{"formula": "intermetallic DyCo₆In₆", "sg": "P6/mmm", "xc": "GGA-PBE", "volume [Å³/atom]": 17.0}
{"formula": "SrAu5", "sg": "P6/mmm", "xc": "r2SCAN+D3(BJ)", "volume [Å³/atom]": 21.3, "expt.": "volume 21.10 Å³/atom (diffraction)"}
{"formula": "Mg₆SSe₅", "sg": "R3", "xc": "r2SCAN+D3(BJ)", "volume [Å³/atom]": 25.2}
{"formula": "full-Heusler Co₂FeAl", "xc": "MACE-MPA-0 (machine-learned potential)", "volume [Å³/atom]": 11.7}
{"formula": "InGa₃Al₂P₂As₄", "sg": "P1", "case": "uniaxial strain ε = +2% along [100]", "xc": "PET-OMat-S (machine-learned potential)", "volume [Å³/atom]": 23.8}
{"formula": "SnSi₃C₂Ge₂", "sg": "P3m1", "xc": "PET-OMat-S (machine-learned potential)", "volume [Å³/atom]": 16.1}
{"formula": "orthorhombic tridymite (SiO2)", "sg": "C2221", "xc": "GGA-PBEsol", "volume [Å³/atom]": 15.4, "expt.": "volume 15.08 Å³/atom (diffraction)"}
{"formula": "Mg3Hg3Se5S", "sg": "Cm", "case": "+1% biaxial strain in the (001) plane", "xc": "GGA-PBE", "volume [Å³/atom]": 28.5}
{"formula": "Hf2Si4C5", "sg": "R-3m", "xc": "rVV10", "volume [Å³/atom]": 12.0}
{"formula": "Hf₂HF", "sg": "P4̄m2", "case": "at 6 gigapascals", "xc": "GGA-PBE", "remark": "doubtful", "volume [Å³/atom]": 13.4}
{"formula": "SnGe₂Se₃", "sg": "Cm", "case": "+0.8% biaxial strain parallel to (001)", "xc": "SevenNet-0 (machine-learned potential)", "volume [Å³/atom]": 26.2}
{"formula": "sinoite (disilicon dinitride oxide)", "case": "at 8 gigapascals", "xc": "PET-OMAD-S (machine-learned potential)", "volume [Å³/atom]": 11.1, "expt.": "Si2N2O (Cmc21) at ambient pressure: volume 11.70 Å³/atom (diffraction)"}